formula  symmetry  case  functional  remark  result  observed
RuPd4AlI2  -  free-standing 2D crystal, biaxially strained in plane by +3%  PBEsol  -  WF 4.8 eV  -
hexagonal ZrMoN2  P-6m2  under biaxial strain of -1% in the (0001) plane  LDA  -  density of electronic states g(E) within roughly 0.2 eV on either side of the Fermi level 0.454 states/eV per atom; average band velocity magnitude at E_F 2.638 10⁵ m/s  -
ZrW3Si4  Pmm2  +1% uniaxial strain along [010]  PBEsol  -  cell parameter a 3.079 Å; lattice constant b 7.736 Å; unit-cell parameter c 5.147 Å; crystal density 10.23 g/cm3; mean NN distance 2.554 Å; d_min(W–first shell) 2.493 Å  -
tetragonal NiCu2Al3  P4/mmm  -  EAM (force field)  doubtful: it relaxed to a cell whose proportions differ from the given one's by over 8%  C11 37.46 GPa; C12 79.12 GPa; C13 81.07 GPa; C33 154.9 GPa; C44 41.12 GPa  -
tetragonal PbBaZr2O6  P4/mmm  -  PBEsol  -  E_form -3.0 eV atom⁻¹  -
SnBiSbSe4  -  free-standing 2D crystal  PBEsol  doubtful  EA 5.0 eV  -
fcc iridium  -  -  PBE  -  density of electronic states g(E) within roughly 0.2 eV on either side of the Fermi level 0.975 states/eV per atom; average band velocity magnitude at E_F 7.502 10⁵ m/s; modulus of rigidity (Hill average) 221.6 GPa; VRH Young's modulus 548.7 GPa; C11 587.1 GPa; C12 230.3 GPa  shear modulus = 209.86 GPa, Young's modulus = 510 GPa, C11 = 600 GPa (single crystal, 294 K), C12 = 242 GPa (single crystal, 300 K)
rhombohedral SnHfO3  R-3  under biaxial strain of +3% in the (0001) plane  rev-vdW-DF2  -  average volume per atom 18 Å^3/atom  -
trigonal titania  P3221  under biaxial strain of +1.6% in the (0001) plane  PBE  doubtful  lowest optical phonon frequency at Γ (imaginary shown as negative) 39.29 cm^-1  -
monoclinic ordered In0.8Al0.2As  Cm  -  vdW-DF-cx  doubtful: it includes the strain energy of another functional's geometry  E_form -0.3 eV atom⁻¹  -
orthorhombic ordered W0.25Mo0.75N  Cmce  -  LDA (VWN)  doubtful: it includes the strain energy of another functional's geometry  total-energy difference E − E(ordered P63mc) 5.626 meV/atom  -
TaNbN2  Pmmn  at 5 GPa  PET-MAD-S 1.6 (machine-learned potential)  -  average volume per atom 11 Å^3/atom  -